trigonal Se by PET-OMat-S+D3(BJ) (machine-learned potential) (remark: doubtful: it relaxed to a cell whose proportions differ from the given one's by over 8%) → atomic volume 25.3 Å³/atom; vs observed: volume = 26.10 Å³/atom (diffraction)
tetragonal MnBeZn$_{2}$O$_{4}$ in No. 121, -1.6% uniaxial strain along [110] by PBEsol+DMFT → maximum long-time d-shell magnetic moment in the paramagnetic phase 4.816 μ_B, largest unscreened (instantaneous) d-shell local moment 4.835 μ_B
Ag5Sn in P-62m, -2% biaxial strain in the (0001) plane by DFT-PBEsol (remark: without LO-TO splitting) → highest Γ-point phonon frequency 165 cm^-1
orthorhombic InPS$_{3}$ in No. 71 by DFT-PBEsol (remark: without LO-TO splitting) → highest Γ-point phonon frequency 625 cm^-1